DFT (r2SCAN) gives the (31-2) facet of La5In2 in C2/c, #15 a work function of 3.08 eV.
r2SCAN+rVV10 predicts that SeF4 in P2_12_12_1, #19 has a net magnetic moment μ of 0.00 μB/atom.
DFT (r2SCAN) predicts that CuNbO3 in C2, #5 has a cell volume per atom of 14.0 Å³/atom. In the lab, CuNbO3 (C2/m) shows a volume of 13.54 Å³/atom (diffraction).
r2SCAN+U predicts that Ba3MnNb2O9 in P-3m1, #164 has a highest magnetic moment on any atom of 4.23 Bohr magnetons, a magnetization of 0.00 T and an energy advantage of parallel spin alignment over the best alternative arrangement of -4 meV per magnetic atom. In experiments on Ba3MnNb2O9 (P-3m1), the ordered moment is 4.91 μB (for Mn, 1.5 K, neutron powder diffraction) and the saturation moment per atom is 0.3267 μB (polycrystal, in a saturating field, 1.5 K, dc magnetization up to 35 T).
DFT-PBEsol gives Sc16Cu32Ga15N in Im-3m, #229 a net magnetic moment μ of 0.00 μB/atom.
DFT (r2SCAN) predicts that Fe8Ni in R-3, #148 has a mean E_vac for a set of vacancies of 1.93 eV.
DFT (r2SCAN) predicts that K4Sn2Si3O12 in R-3c, #167 has a crystallographic density Dx of 3.95 g cm⁻³, an energy relative to competing phases of 24 meV atom⁻¹ and a cohesive energy of 5.19 eV/atom.
r2SCAN+rVV10 predicts that Tl3AsO4 in P6_3, #173 has a cell volume per atom of 19.7 Å³/atom.